Simulation summary

With DFT-r2SCAN, we obtain for Ga substituting for Al in MgAu8Al2 (P-1) (1 in 6) a substitution energy E_sub of 0.66 eV.

With DFT-r2SCAN, we obtain for Mo substituting for Ge in Hf5Ge3 (P63/mcm) (1 in 12) an a of 7.964 Å, a c of 5.570 Å, a mean distance between the dopant and its 11 nearest neighbours of 2.882 Å and a volume change per atom of 0.821 %.

Calculations on fluorite-type RaF2(3 1 1) (d_slab = 9.5 Å) with DFT-PBEsol yield an ionisation energy of 5.91 eV.

Calculations on NbMoAl6(0 1 0) (#12) (d_slab = 9.7 Å) with DFT (LDA) yield a net magnetic moment μ of 0.00 μB/atom.

Calculations on neutral Zn_Cd (site 3 of 3) in Cd3ZnSSe3 (#6) (pure-element reservoirs, 32-atom supercell) with DFT-HSE06 yield a defect formation energy of -0.10 eV.

Calculations on neutral v_Nb (site 1 of 5) in TaNb14Sb (#123) (supercell of 32 atoms) with r2SCAN+SOC yield an average DOS within approximately ±0.4 eV of the Fermi level of 1.063 states/eV per atom.

With r2SCAN+rVV10, we obtain for Mn5FeCo6(0 1 0) (#65) (d_slab = 6.0 Å) a net magnetic moment μ of 2.68 μB/atom.

With DFT (LDA), we obtain for monoclinic ScOF(0 1 0) (d_slab = 10.2 Å) (remark: doubtful: it includes the strain energy of another functional's geometry) a surface energy σ of 2.23 J/m^2.

With HISS, we obtain for the (110) surface of orthorhombic PtSi (Pnma) (4.5 Å film) a calculated bandgap of 0.00 eV. In the lab, bulk PtSi (B31, Pnma) shows a band gap of 0 eV (a metal, no gap).

With AM05, we obtain for Sn_P (site 3 of 3) in Ga8P7As (#146) (substituted fraction x = 1/14) a calculated gap between the highest occupied and lowest unoccupied levels of 0.000 eV.

Calculations on MgIn2(10-10) (#189) (d_slab = 9.7 Å) with DFT-r2SCAN yield a surface energy σ of 0.52 J/m^2.

Calculations on neutral v_In in In2GaP2As (#119) (supercell of 30 atoms) with DFT-HSE06 yield a calculated largest gap near EF of 0.451 eV and a calculated gap between the highest occupied and lowest unoccupied levels of 0.000 eV.

Calculations on Ca2V2O7(1 1 0) (#12) (d_slab = 5.6 Å) with r2SCAN+D3(BJ)-ATM yield a calculated bandgap of 3.59 eV. In the lab, bulk Ca2V2O7 (P-1) shows a band gap of 2.67 eV (powder, UV-visible absorption edge).

With rVV10, we obtain for a nanosheet of SnPt3S2Se6 (#6) (2L) (remark: doubtful) an electron affinity χ of 5.12 eV.

Calculations on Fe2Ti3O8 (C2/m) with DFT-r2SCAN yield an a of 9.296 Å, a unit-cell parameter b of 5.941 Å, a c of 5.082 Å, a calculated density of 4.547 g/cm^3, an average nearest-neighbor distance ⟨dNN⟩ of 1.954 Å and a β angle of the conventional unit cell of 93.99 degrees.

Calculations on AgSbSe(0 1 0) (#62) (d_slab = 8.6 Å) with DFT-PBEsol yield a workfunction of 4.85 eV.